* LaNi$_2$P$_2$ in #139, pressurized to 7.5 GPa: PBEsol ab-plane electron-phonon resistivity at 300 K 23.09 μΩ cm, phonon contribution to the c-axis resistivity at 300 K 13.70 μΩ cm, electron-phonon coupling parameter 0.292, electron mean free path (EMFP) at 300 K 9.238 nm; vs experimental value: LaNi2P2 (I4/mmm) at ambient pressure: resistivity 152 μΩ cm (polycrystal, 300 K, four-probe ac)
* Hf$_2$N$_4$VZr in #187: r2SCAN (remark: doubtful) ab-plane electron-phonon resistivity at 300 K 152.8 μΩ cm, phonon contribution to the c-axis resistivity at 300 K 87.28 μΩ cm, electron-phonon coupling parameter 1.589, electron mean free path (EMFP) at 300 K 1.508 nm
* TiAgGa in P4/nmm: r2SCAN ab-plane electron-phonon resistivity at 300 K 54.95 μΩ cm, phonon contribution to the c-axis resistivity at 300 K 87.89 μΩ cm, electron-phonon coupling parameter 0.773, electron mean free path (EMFP) at 300 K 2.942 nm
* Ba2NiZnAs2 in P-6m2: r2SCAN (remark: doubtful) ab-plane electron-phonon resistivity at 300 K 78.44 μΩ cm, phonon contribution to the c-axis resistivity at 300 K 663.5 μΩ cm, electron-phonon coupling parameter 1.066, electron mean free path (EMFP) at 300 K 2.999 nm
* MgLaCuAu in R3m: r2SCAN ab-plane electron-phonon resistivity at 300 K 20.21 μΩ cm, phonon contribution to the c-axis resistivity at 300 K 54.14 μΩ cm, electron-phonon coupling parameter 0.514, electron mean free path (EMFP) at 300 K 5.208 nm
* Al$_3$MgSr in #119: r2SCAN ab-plane electron-phonon resistivity at 300 K 11.57 μΩ cm, phonon contribution to the c-axis resistivity at 300 K 31.16 μΩ cm, electron-phonon coupling parameter 0.238, electron mean free path (EMFP) at 300 K 16.57 nm
* IrCu in P4/nmm, on the lattice of AgCu: r2SCAN ab-plane electron-phonon resistivity at 300 K 26.08 μΩ cm, phonon contribution to the c-axis resistivity at 300 K 28.95 μΩ cm, electron-phonon coupling parameter 0.467, electron mean free path (EMFP) at 300 K 5.538 nm
* CNNbTi in #164: r2SCAN (remark: doubtful) ab-plane electron-phonon resistivity at 300 K 62.26 μΩ cm, phonon contribution to the c-axis resistivity at 300 K 96.93 μΩ cm, electron-phonon coupling parameter 0.341, electron mean free path (EMFP) at 300 K 5.491 nm